First-principles data

- LiSnAs [R-3m, No. 166], biaxially strained by -3% in the (10-10) plane: DFT-r2SCAN strain-induced change in total energy 10.61 meV/atom, average of the two in-plane principal stresses (tension taken as positive) -2.638 GPa
- TaGe [Cmcm, No. 63]: DFT-HSE06 N(E) within ~0.2 eV of EF 0.448 states/eV per atom
- SrYAgS3 [Cmcm]: PET-OMat-S (machine-learned potential) (remark: without LO-TO splitting) highest-frequency Γ mode without LO–TO splitting 285 cm^-1
- BaAu5 [P6/mmm]: DFT-HSE06 volume per atom 22.4 Å³/atom; vs measured: volume = 21.23 Å³/atom (diffraction)
- YbHgSn [P63mc, No. 186], biaxially strained by +2% in the (0001) plane: WC (remark: doubtful) N(E) within ~0.2 eV of EF 1.203 states/eV per atom
- TaNi6Sn [P4/mmm], +2% biaxial strain in the (110) plane, other dimensions held: EV93 N(E) within ~0.2 eV of EF 0.607 states/eV per atom
- AlGa2Ge [P4/mmm, No. 123]: rVV10 computed band gap Eg 0.00 eV
- wurtzite-derived Mg2PN3, -1% [001] uniaxial strain: DFT-PBEsol volume per atom 10.8 Å³/atom; vs measured: unstrained Mg2PN3 (Cmc21): volume = 10.87 Å³/atom (diffraction)